Calculated properties

Al2Cr7Hg4Zn2 in #227 / PBE / a-axis lattice constant 12.66 Å
Co3RuSi8 in #12, at 3 GPa / PBEsol / a-axis lattice constant 12.54 Å / b-axis length 3.756 Å / c-axis lattice parameter 6.613 Å / ρ 5.413 g/cm^3 / average distance from each atom to its closest neighbor 2.292 Å / minimum first-shell distance around Co 2.268 Å
HfS6SnZr in #156, at 2 GPa / PBE / a-axis lattice constant 4.445 Å / c-axis lattice parameter 11.18 Å / ρ 5.044 g/cm^3 / average distance from each atom to its closest neighbor 2.623 Å / minimum first-shell distance around Sn 2.850 Å / longest Sn bond length in the first coordination shell 2.857 Å
ordered Ge0.375Si0.625 in #156, biaxially strained by -2% in the (0001) plane / PBE / a-axis lattice constant 3.848 Å / c-axis lattice parameter 13.06 Å / ρ 3.553 g/cm^3 / average distance from each atom to its closest neighbor 2.378 Å / minimum first-shell distance around Ge 2.382 Å / longest Ge bond length in the first coordination shell 2.437 Å
Ni / PBE / a-axis lattice constant 3.519 Å / ρ 8.947 g/cm^3 / average distance from each atom to its closest neighbor 2.488 Å [experimental value: a = 3.5 Å (fcc), density = 8.9 g/cm³ (cubic, 293 K)]
CdNiPd2 in #25, AFM stacking of FM (001) layers / LDA / a-axis lattice constant 2.765 Å / b-axis length 4.368 Å / c-axis lattice parameter 4.658 Å / ρ 11.33 g/cm^3 / average distance from each atom to its closest neighbor 2.654 Å
ordered Si0.25Ge0.75O2 in #71, at 4.5 GPa / PBEsol / a-axis lattice constant 5.657 Å / b-axis length 6.122 Å / c-axis lattice parameter 6.141 Å / ρ 5.840 g/cm^3 / average distance from each atom to its closest neighbor 1.822 Å / minimum first-shell distance around O 1.782 Å
C4EuFe in #55 / PBE+U / a-axis lattice constant 5.016 Å / b-axis length 9.695 Å / c-axis lattice parameter 5.236 Å
HfPSbW in #44, biaxially strained by +1.2% in the (001) plane / PBE / a-axis lattice constant 3.465 Å / b-axis length 3.697 Å / c-axis lattice parameter 11.93 Å / ρ 11.19 g/cm^3 / average distance from each atom to its closest neighbor 2.599 Å / minimum first-shell distance around Sb 2.781 Å
CdZn3 in Pmm2, -1.6% uniaxial strain along [010] / PBE / a-axis lattice constant 2.984 Å / b-axis length 4.272 Å / c-axis lattice parameter 5.411 Å / ρ 7.428 g/cm^3 / average distance from each atom to its closest neighbor 2.731 Å / minimum first-shell distance around Zn 2.686 Å
TlMn4SbO9 in C2/m / PBE+U / a-axis lattice constant 19.95 Å / b-axis length 3.847 Å / c-axis lattice parameter 11.78 Å / lattice parameter β (conventional cell) 112.0 degrees
Mg4NaSc in #216, ε_[111] = -2.4%, uniaxial / PBEsol / a-axis lattice constant 8.356 Å / ρ 1.881 g/cm^3 / average distance from each atom to its closest neighbor 3.079 Å / minimum first-shell distance around Sc 3.419 Å / longest Sc bond length in the first coordination shell 3.641 Å / average lateral strain 0.427 %
O6Si2Zr in #21, biaxially strained by +2.4% in the (001) plane / r2SCAN / a-axis lattice constant 5.289 Å / b-axis length 10.15 Å / c-axis lattice parameter 5.807 Å / ρ 2.592 g/cm^3 / average distance from each atom to its closest neighbor 1.659 Å / minimum first-shell distance around Zr 1.960 Å
ordered In0.75Ga0.125Al0.125N in #156 / PBEsol / a-axis lattice constant 6.866 Å / c-axis lattice parameter 5.568 Å / ρ 6.556 g/cm^3 / average distance from each atom to its closest neighbor 2.006 Å
HfGeSi4N8 in Pm, +2.4% biaxial strain in the (001) plane / PBEsol / a-axis lattice constant 7.990 Å / b-axis length 3.088 Å / c-axis lattice parameter 7.796 Å / ρ 4.680 g/cm^3 / average distance from each atom to its closest neighbor 1.771 Å / minimum first-shell distance around Hf 1.952 Å
NiPtSi2Tb in #129 / PBE / a-axis lattice constant 4.043 Å / c-axis lattice parameter 9.733 Å
AlAs4In6Sb3 in #44, biaxially strained by +1% in the (001) plane / LDA / a-axis lattice constant 4.413 Å / b-axis length 4.428 Å / c-axis lattice parameter 42.36 Å / ρ 5.540 g/cm^3 / average distance from each atom to its closest neighbor 2.653 Å / minimum first-shell distance around In 2.639 Å
NiS5Ta2 in #63, biaxially strained by -0.5% in the (010) plane / PBE+D3(BJ) / a-axis lattice constant 3.348 Å / b-axis length 12.03 Å / c-axis lattice parameter 14.94 Å / ρ 6.413 g/cm^3 / average distance from each atom to its closest neighbor 2.336 Å / minimum first-shell distance around S 2.207 Å [experimental value: NiS5Ta2 (orthorhombic, Cmcm): a = 3.415, b = 12.146, c = 15.097 Å (earlier experimental structure determination, on the paper's own axes)]
ordered HfSn0.5Ge0.5O4 in #71, biaxially strained by -0.5% in the (100) plane / r2SCAN / a-axis lattice constant 6.271 Å / b-axis length 6.625 Å / c-axis lattice parameter 6.676 Å / ρ 8.098 g/cm^3 / average distance from each atom to its closest neighbor 1.964 Å / minimum first-shell distance around Hf 2.048 Å
PbSb2O6 in R-3m, at 3 GPa / PBE / a-axis lattice constant 10.49 Å / c-axis lattice parameter 11.19 Å / ρ 7.657 g/cm^3 / average distance from each atom to its closest neighbor 2.056 Å / minimum first-shell distance around Pb 2.413 Å / longest Pb bond length in the first coordination shell 2.803 Å
NbS7SeW3 in #6 / PBE+D3(BJ) / a-axis lattice constant 5.556 Å / b-axis length 3.208 Å / c-axis lattice parameter 12.05 Å / ρ 7.327 g/cm^3 / average distance from each atom to its closest neighbor 2.422 Å / lattice parameter β (conventional cell) 90.05 degrees
PdSe2 in #205 / PBEsol / a-axis lattice constant 6.152 Å / ρ 7.540 g/cm^3 / average distance from each atom to its closest neighbor 2.495 Å / minimum first-shell distance around Pd 2.571 Å / longest Pd bond length in the first coordination shell 2.571 Å [experimental value: PdSe2 (distorted pyrite-type orthorhombic, Pbca): density = 6.77 g/cm³]
ordered HgSe0.2Te0.8 in #8, biaxially strained by -0.5% in the (001) plane / PBEsol / a-axis lattice constant 15.04 Å / b-axis length 4.543 Å / c-axis lattice parameter 11.16 Å / ρ 7.944 g/cm^3 / average distance from each atom to its closest neighbor 2.755 Å / minimum first-shell distance around Hg 2.664 Å
RbNi2F6 in C2/c / PBE+U / a-axis lattice constant 10.30 Å / b-axis length 10.20 Å / c-axis lattice parameter 7.206 Å / lattice parameter β (conventional cell) 134.3 degrees